Within DFT (PBEsol), CuAu-ordered AgInSe2 (P-4m2) is found to have an elastic constant C44 of 20.15 GPa, a Poisson's ratio (Hill average) of 0.380, a longitudinal speed of sound in a polycrystal of 3.558 km/s, a transverse speed of sound in a polycrystal of 1.566 km/s and an elastic Debye temperature of 174.9 K. Measurements on AgInSe2 (chalcopyrite, I-42d) find a Debye temperature of 138 K (single crystal). Measurements on AgInSe2 (tetragonal chalcopyrite, I-42d) find a longitudinal speed of sound of 3.296 km/s (ceramic, ultrasonic resonance interference) and a transverse speed of sound of 1.515 km/s (ceramic, ultrasonic resonance interference).